Computed values

RhCu3Al3 (R3m) by hybrid DFT (HSE06) => density of states within about 0.2 eV of the Fermi level 0.317 states/eV per atom
HfTi3Ge4 (Pmmm, no. 47) by DFT (PBEsol) => density of states within about 0.2 eV of the Fermi level 0.550 states/eV per atom
B2 IrAl (Pm-3m, no. 221), +1.5% axial strain in the [001] direction by DFT (PBEsol) (remark: doubtful: the average over energy may be far from the value at the Fermi level itself, and can even change the other way) => density of states within about 0.2 eV of the Fermi level 0.330 states/eV per atom
Cu2In2O2SSe (P4mm, no. 99), with the lattice vectors of Cu2Bi2O2SSe by r²SCAN+D4 => density of states within about 0.2 eV of the Fermi level 0.251 states/eV per atom
Nb3Mo3PbGe (R3) by OFR2 => density of states within about 0.2 eV of the Fermi level 0.449 states/eV per atom
Mg3Pt2Al4 (C2/m, no. 12), with the lattice vectors of Mg3Pt2Ga4 by TPSS => density of states within about 0.2 eV of the Fermi level 0.293 states/eV per atom
CuGePS (R3m, no. 160), +4.5% shear, axes [0001] and [1-100] by SCAN => density of states within about 0.2 eV of the Fermi level 0.046 states/eV per atom
Ti2AlC MAX phase, -1% axial strain in the [0001] direction by DFT (r2SCAN) => density of states within about 0.2 eV of the Fermi level 0.320 states/eV per atom, energy relative to the unstrained cell 1.197 meV/atom, uniaxial stress, positive in tension -2.795 GPa
Ba2NiP2 (I4/mmm, no. 139) by SCAN+rVV10 (remark: doubtful: the average over energy may be far from the value at the Fermi level itself, and can even change the other way) => density of states within about 0.2 eV of the Fermi level 0.237 states/eV per atom
CsLaPb2O6 (P4/mmm) by r²SCAN+D3(BJ) => density of states within about 0.2 eV of the Fermi level 0.223 states/eV per atom
RbMnP (P4/nmm, no. 129) by BEEF-vdW (remark: doubtful: this method may have relaxed the cell to another structure than the given one) => density of states within about 0.2 eV of the Fermi level 0.507 states/eV per atom, largest spin moment on one atom 3.243 μB; vs lab value: ordered moment = 3.87 μB (powder, for Mn, 12.5 K, neutron diffraction)
TiSb (P213, no. 198), with the lattice vectors of ZrSb by DFT (r2SCAN) => density of states within about 0.2 eV of the Fermi level 0.664 states/eV per atom, shear modulus (Hill average) 30.32 GPa, Young's modulus (Hill average) 75.92 GPa, elastic constant C11 103.6 GPa, elastic constant C12 24.79 GPa, elastic constant C44 25.42 GPa
orthorhombic NiGe (Pnma), +1% biaxial strain in the (001) plane by DFT (r2SCAN) => density of states within about 0.2 eV of the Fermi level 0.263 states/eV per atom, mean in-plane stress, positive in tension 2.448 GPa
delta′-NbN (P63/mmc, no. 194), +3% axial strain in the [11-20] direction by DFT (PBEsol) => density of states within about 0.2 eV of the Fermi level 0.220 states/eV per atom, mean Fermi velocity 4.744 10⁵ m/s, energy relative to the unstrained cell 14.43 meV/atom, uniaxial stress, positive in tension 14.47 GPa
Ca2ZnSb2 (C2/m), -1% biaxial strain in the (010) plane by DFT (r2SCAN) => density of states within about 0.2 eV of the Fermi level 0.072 states/eV per atom, energy relative to the unstrained cell 1.495 meV/atom, mean in-plane stress, positive in tension -0.854 GPa
Ni2InSn2 (P3m1) by OFR2 => density of states within about 0.2 eV of the Fermi level 0.493 states/eV per atom